Simulation summary

triclinic C$_{23}$H$_{6}$F$_{10}$O$_{2}$S$_{2}$ in P-1 / HISS / calculated smallest direct gap 2.171 eV
monoclinic MoPbBa$_{2}$O$_{6}$ in C2/m / HSE06 / calculated smallest direct gap 2.322 eV
tetragonal CuSrSeF in P4/nmm / RS-DDH / calculated smallest direct gap 2.610 eV / median energy of the optical transitions 7.226 eV; vs expt.: CuSrSeF (P4/nmm): band gap 2.8 eV (film, UV-vis-NIR optical transmission)
MoSnS$_{4}$, two-dimensional crystal / HSE06 / calculated smallest direct gap 0.358 eV
trigonal YIn$_{3}$Sc$_{2}$N$_{6}$ in P3m1 / MGGAC / calculated smallest direct gap 2.263 eV
triclinic C$_{7}$H$_{9}$NO$_{2}$S in P1 / PBEsol+D3 / calculated smallest direct gap 4.101 eV
trigonal AlGa$_{2}$N$_{3}$ in P3m1, -2% biaxial strain in the (0001) plane / HSE06 / calculated smallest direct gap 3.897 eV / energy relative to the unstrained cell 13.38 meV/atom / mean in-plane stress, positive in tension -10.00 GPa; vs expt.: AlGa2N3 (alloy, P63mc): band gap 4.09 eV (film, photoluminescence peak)
hexagonal Nb$_{2}$Mg$_{4}$O$_{9}$ in P6$_{3}$/m / LC-ωPBE / calculated smallest direct gap 11.26 eV
rhombohedral Hf$_{7}$Mg$_{2}$O$_{16}$ in R-3 / r2SCAN / calculated smallest direct gap 4.231 eV
LaYO3 in R-3, at 6 GPa / PBEsol / calculated smallest direct gap 4.359 eV
Si3Ge5O16 in P1, at 6 GPa / vdW-DF2 / calculated smallest direct gap 4.188 eV
rhombohedral Ga$_{4}$HgAs$_{4}$Se in R3m / HSE06 / calculated smallest direct gap 0.975 eV
rhombohedral Ti$_{2}$ZrAl$_{4}$O$_{12}$ in R-3, -3% uniaxial strain along [11-20] / HSE06 / calculated smallest direct gap 5.043 eV
orthorhombic Si$_{2}$GeSn in Pmm2, +1.5% biaxial strain in the (001) plane / B3PW91 / calculated smallest direct gap 1.356 eV
trigonal TiBaAs$_{2}$O$_{8}$ in P-3, +4.5% biaxial strain in the (0001) plane, other dimensions held / HSE06 / calculated smallest direct gap 4.412 eV / energy relative to the unstrained cell 13.71 meV/atom / mean in-plane stress, positive in tension 3.472 GPa
cubic Ag$_{3}$PS$_{4}$ (silver thiophosphate) in P-43m / HSE06 / calculated smallest direct gap 1.756 eV; vs expt.: Ag3PS4 (Pmn21): band gap 2.43 eV (powder, diffuse reflectance)